Calculated properties

Q: What does DFT-r2SCAN give for rhombohedral Cd₂Hg₂ZnSe₅ in R3m, rhombohedral (-1.2% biaxial strain parallel to (101̄0))?
A: The perpendicular strain ε_⊥ along the (101̄0) normal is 1.346 %.

Q: What does DFT-PBEsol give for monoclinic La₄N₂S₃ in C2/c, monoclinic (under uniaxial strain of +3% in the [010] direction) (remark: without LO-TO splitting)?
A: The highest-frequency Γ mode without LO–TO splitting is 530 cm^-1.

Q: What does DFT-PBEsol give for monoclinic MgBe₃O₄ in Cm, monoclinic?
A: The modulus of rigidity (Hill average) is 84.14 GPa, the Young's modulus (Voigt–Reuss–Hill average) is 218.3 GPa, the highest phonon frequency at q = 0 for the cell used in the calculation is 870.4 cm^-1, the excess enthalpy over a mechanical mixture of P63mc BeO and P63mc MgO is 135.2 meV per atom, the Hill-averaged Poisson ratio is 0.297 and the isotropic aggregate V_P is 9.934 km/s.

Q: What does PBEsol+D3(BJ) give for monoclinic CsKH₂S₂ in Pm, monoclinic (remark: doubtful: it includes the strain energy of another functional's geometry)?
A: The excess enthalpy over a mechanical mixture of R3m KHS and R3m CsHS is 26.53 meV per atom.

Q: What does HISS+SOC give for ZrPtGa in P63/mmc?
A: The density of electronic states g(E) within roughly 0.2 eV on either side of the Fermi level is 0.483 states/eV per atom.

Q: What does DFT-PBEsol give for orthorhombic Mg₂Zn₂STe₃ in Pmm2, orthorhombic?
A: The bulk elastic modulus is 47 GPa.

Task: estimate the r2SCAN+rVV10 result for 1T-chromium diselenide.
Answer: density of electronic states g(E) within roughly 0.2 eV on either side of the Fermi level 0.496 states/eV per atom, average v_F 4.661 10⁵ m/s, near-E_F spin polarization 52.72 % and largest atomic spin magnetic moment 2.760 μB

Task: estimate the DFT-PBEsol result for orthorhombic Na₄InI₅ in Immm, orthorhombic.
Answer: ΔH_f -1.2 eV atom⁻¹

Q: What does DFT-HSE06 give for tetragonal Au₃Pt in I4/mmm, tetragonal?
A: The V/N is 17 Å3/atom.

Experiment gives Pt2Si (I4/mmm) a resistivity of 35.2 μΩ cm (film, 295 K, four-point probe).
Q: What does DFT-PBEsol give for α-diplatinum silicide (under uniaxial strain of -1% in the [001] direction)?
A: The lowest zone-center optical phonon frequency (negative if imaginary) is 143.0 cm^-1, the phonon-limited basal-plane resistivity at 300 K is 4.816 μΩ·cm, the c-axis resistivity due to electron-phonon scattering at 300 K is 3.531 μΩ·cm, the electron-phonon coupling strength λ is 0.273 and the electron mean free path (EMFP) at 300 K is 36.02 nm.

Task: estimate the DFT-HSE06 result for AuCuInGaTe4 in I-4.
Answer: calculated band gap 0.7 eV

Measurements on LaCN2Cl (P21/m) find a volume of 15.92 Å³/atom (diffraction).
Q: What does DFT-r2SCAN give for monoclinic LaCN₂Cl in P2₁/m, monoclinic?
A: The V/N is 16 Å3/atom.